First-principles data

PET-MAD-S 1.6 (machine-learned potential) run on rhombohedral ordered CdS0.8Te0.2 [#160] finished: K_0 = 55 GPa
BLYP run on tetragonal NaAgBr2 [#123] finished: K_0 = 26 GPa
DFT-PBE run on zinc-blende Sn0.5Ge0.5 finished: K_0 = 46 GPa
PET-OMat-S (machine-learned potential) run on trigonal Zr2TaN3 [#164] finished: K_0 = 266 GPa
DFT-PBEsol run on rock-salt indium mononitride [#225], on the lattice of ZrN finished: K_0 = 238 GPa; vs experiment: unstrained InN (rocksalt, Fm-3m): bulk modulus 170 GPa
PET-OMat-S (machine-learned potential) run on TaSnSi [P3212] finished: K_0 = 139 GPa
PET-OMat-S (machine-learned potential) run on In4SbAs3 [P-43m] finished: K_0 = 45 GPa
DFT-PBEsol run on hexagonal diamond (carbon) finished: K_0 = 450 GPa; vs experiment: C (cubic, Fd-3m): bulk modulus 442 GPa (298 K)
PET-MAD-S 1.6+D3(BJ) (machine-learned potential) run on gamma-trigermanium tetranitride finished: K_0 = 241 GPa; vs experiment: bulk modulus 295 GPa (γ, spinel, equation of state)
EAM (force field) run on FeCoNi [Pmm2] finished: K_0 = 153 GPa; vs experiment: FeCoNi (alloy, Fm-3m): bulk modulus 177 GPa (from single-crystal sound velocities)
PET-OMat-S (machine-learned potential) run on In2PSb [R-3m] finished: K_0 = 50 GPa
PET-OMAD-S (machine-learned potential) run on monoclinic ordered Ga2Se1.5Te1.5 [#5] finished: K_0 = 25 GPa
PET-OMAD-S (machine-learned potential) run on trigonal ScInYN3 [#164] finished: K_0 = 174 GPa
CHGNet 0.3.0 (machine-learned potential) run on LuIn3 [Pm-3m] finished: K_0 = 58 GPa
EAM (force field) run on cubic Fe5Pt3 [#229] finished: K_0 = 258 GPa
PET-OMAD-S+D3(BJ) (machine-learned potential) run on cubic ordered AlSb0.5As0.5 [#216] finished: K_0 = 60 GPa